Simulation summary

TaNi3 (P21/m)
functional: PET-OMat (a learned potential that was trained on PBE), at its own relaxed structure and not DFT's
V/N: 12.3 A^3/atom
measured: TaNi3 (Pmmn): volume 12.22 Å³/atom (diffraction)

AgGdGe (P-62m)
functional: r2SCAN+D3
V/N: 20.7 A^3/atom
measured: volume 20.92 Å³/atom (diffraction)

D022 VAl3 (I4/mmm)
functional: r2SCANh
V/N: 14.3 A^3/atom

Pb4V2O21Se6 (Fdd2)
functional: vdW-DF3-opt2
V/N: 14.9 A^3/atom
measured: volume 15.07 Å³/atom (296 K, diffraction)

lacunar spinel V4GaSe8 (F-43m)
functional: r2SCAN
V/N: 20.4 A^3/atom
measured: volume 20.02 Å³/atom (diffraction)

AuSe (C2/m)
functional: r2SCAN-L
V/N: 25.6 A^3/atom
measured: volume 23.02 Å³/atom (diffraction)

zinc hexathiohypodiphosphate (C2/m)
functional: r2SCAN+D3
V/N: 19.6 A^3/atom

marcasite-type iron diselenide (Pnnm)
functional: MS2
V/N: 16.4 A^3/atom
measured: volume 16.48 Å³/atom (50 K, diffraction)